## Pb2BiNbO6 (Amm2), -1% biaxial strain in the (010) plane
MACE-MPA-0 (machine-learned potential) results
atomic volume: 17.4 A^3/atom

## Sn₃Si (P-4m2), ε_biax = -1.5% in the (100) plane
PET-OMAD-S (machine-learned potential) results
atomic volume: 30.1 A^3/atom

## costibite cobalt antimony sulfide, ε_biax = -2% in the (100) plane
optB88-vdW results
atomic volume: 16.9 A^3/atom
expt.: unstrained CoSbS (Pmn21): volume = 17.15 Å³/atom (diffraction)

## LaNiPS (P4/nmm)
MACE-MPA-0 (machine-learned potential) results
remark: doubtful: it relaxed to a cell whose proportions differ from the given one's by over 8%
atomic volume: 19.3 A^3/atom